DFT (PBE) gives Ni9Al2Ge (No. 164) (remark: doubtful) a density of states within about 0.4 eV of the Fermi level of 0.787 states/eV per atom and a spin polarisation near the Fermi level of -20.44 %.

r2SCAN meta-GGA predicts that Al4Ta3C6 (No. 166) (same cell size and shape as Al4Hf3C6) has a density of states within about 0.4 eV of the Fermi level of 0.202 states/eV per atom.

DFT (PBEsol) gives TaVO4 (No. 14) a density of states within about 0.4 eV of the Fermi level of 0.367 states/eV per atom and a spin polarisation near the Fermi level of 89.77 %.

r2SCAN meta-GGA gives TiHf2NbO8 (No. 12) (remark: doubtful) a density of states within about 0.4 eV of the Fermi level of 0.230 states/eV per atom and a spin polarisation near the Fermi level of 68.14 %.

r2SCAN meta-GGA predicts that NbW3Se8 (No. 44) (remark: doubtful) has a density of states within about 0.4 eV of the Fermi level of 0.248 states/eV per atom.

DFT (PBEsol) predicts that HfMnZn (Ama2) (on the lattice of TaMnZn) has a density of states within about 0.4 eV of the Fermi level of 0.850 states/eV per atom.

DFT (PBE) predicts that RuCo2NiSi8 (No. 8) has a density of states within about 0.4 eV of the Fermi level of 0.365 states/eV per atom.

r2SCAN meta-GGA predicts that CaMgCo2Al8 (No. 65) ((001) in-plane biaxial strain of +2%, no out-of-plane cell relaxation) has a density of states within about 0.4 eV of the Fermi level of 0.264 states/eV per atom.

DFT (PBE) predicts that Ta2NbWO8 (Imm2) has a density of states within about 0.4 eV of the Fermi level of 0.386 states/eV per atom.

r2SCAN meta-GGA gives ThP2C (No. 166) a density of states within about 0.4 eV of the Fermi level of 0.440 states/eV per atom.

DFT (PBE) predicts that Ca2Zr2Ni3O8 (I4/mmm) (on the lattice of Sr2Zr2Ni3O8) has a density of states within about 0.4 eV of the Fermi level of 0.463 states/eV per atom.

rev-vdW-DF2 gives ordered W0.5Mo0.5SeTe (No. 6) (+2% strain along [100], no Poisson relaxation) a density of states within about 0.4 eV of the Fermi level of 0.329 states/eV per atom, an energy relative to the unstrained cell of 4.563 meV/atom and a uniaxial stress, positive in tension of 3.133 GPa.

r2SCAN meta-GGA predicts that YBa2Cu3O7 (Pmmm) (+0.75% shear strain between [010] and [100]) has a density of states within about 0.4 eV of the Fermi level of 0.246 states/eV per atom, an energy relative to the unstrained cell of 0.222 meV/atom and a shear stress of 0.722 GPa.

DFT (PBEsol) predicts that TiCo (P4/mmm) (at 9 GPa) has a density of states within about 0.4 eV of the Fermi level of 1.133 states/eV per atom and a spin polarisation near the Fermi level of 6.76 %.

DFT (PBEsol) gives a two-dimensional structure of AgF2 a density of states within about 0.4 eV of the Fermi level of 0.656 states/eV per atom.

DFT (PBEsol) gives CaMg4Mn (No. 187) a density of states within about 0.4 eV of the Fermi level of 0.761 states/eV per atom, a spin polarisation near the Fermi level of -28.88 % and a largest spin moment on one atom of 3.961 μB.

DFT (PBEsol) gives WS3 (P6/mmm) (at 4 GPa) a density of states within about 0.4 eV of the Fermi level of 0.530 states/eV per atom.

DFT-LDA gives Ag2V3S6Te (P-62m) a density of states within about 0.4 eV of the Fermi level of 0.460 states/eV per atom.

r2SCAN meta-GGA gives PbSi2Ge3 (No. 22) a density of states within about 0.4 eV of the Fermi level of 0.087 states/eV per atom.

DFT-LDA predicts that Cr5Se8 (No. 164) (at 2 GPa) has a density of states within about 0.4 eV of the Fermi level of 0.482 states/eV per atom, a spin polarisation near the Fermi level of 69.32 % and a largest spin moment on one atom of 3.142 μB.

DFT (PBEsol) gives CoAgCu (P3m1) (-1.5% biaxial strain in the (0001) plane) a density of states within about 0.4 eV of the Fermi level of 0.815 states/eV per atom, a largest spin moment on one atom of 1.731 μB and an energy relative to the unstrained cell of 7.633 meV/atom.

LAK predicts that Ni4Cu5Sn3 (P3m1) has a density of states within about 0.4 eV of the Fermi level of 0.438 states/eV per atom.

DFT (PBEsol) predicts that FePt2Ni9 (P4/mmm) (+1% biaxial strain in the (110) plane) has a density of states within about 0.4 eV of the Fermi level of 1.275 states/eV per atom, a spin polarisation near the Fermi level of -51.10 %, a largest spin moment on one atom of 2.841 μB, an energy relative to the unstrained cell of 2.858 meV/atom and a mean in-plane stress, positive in tension of 4.259 GPa.

PBE+D3(BJ) predicts that Sn5CuO6 (No. 99) (at 4 GPa) has a density of states within about 0.4 eV of the Fermi level of 0.152 states/eV per atom.

PBE+D3(BJ) predicts that Hf3Nb2Te10 (P-3m1) (remark: doubtful: the average over energy may be far from the value at the Fermi level itself, and can even change the other way) has a density of states within about 0.4 eV of the Fermi level of 0.456 states/eV per atom.

DFT-LDA predicts that ordered PtSSe0.5Te0.5 (No. 12) (uniaxial [010] strain of +1%) has a density of states within about 0.4 eV of the Fermi level of 0.238 states/eV per atom.

DFT (PBEsol) gives ZrTaAlC (P-3m1) a density of states within about 0.4 eV of the Fermi level of 0.363 states/eV per atom.

DFT (PBE) gives Cs4V2S5 (No. 8) (biaxially strained by -2.4% in the (010) plane) (remark: doubtful) a density of states within about 0.4 eV of the Fermi level of 0.343 states/eV per atom and a spin polarisation near the Fermi level of 96.84 %.

In the lab, BaMn2As2 (ThCr2Si2 type, I4/mmm) shows an ordered moment of 3.9 μB (for Mn). rSCAN predicts that BaMn2As2 (No. 139) (FM ordering) has a density of states within about 0.4 eV of the Fermi level of 0.745 states/eV per atom, a spin polarisation near the Fermi level of -2.00 % and a largest spin moment on one atom of 3.345 μB.

DFT (PBE) predicts that Zr4Nb2CN5 (No. 6) (biaxially strained by -2% in the (100) plane) has a density of states within about 0.4 eV of the Fermi level of 0.326 states/eV per atom.

DFT (PBE) predicts that NbV2WSi8 (Pmmm) has a density of states within about 0.4 eV of the Fermi level of 0.344 states/eV per atom.

TPSS gives ordered Zr0.5Hf0.5H (No. 25) (same cell size and shape as ZrTiH2) a density of states within about 0.4 eV of the Fermi level of 0.460 states/eV per atom.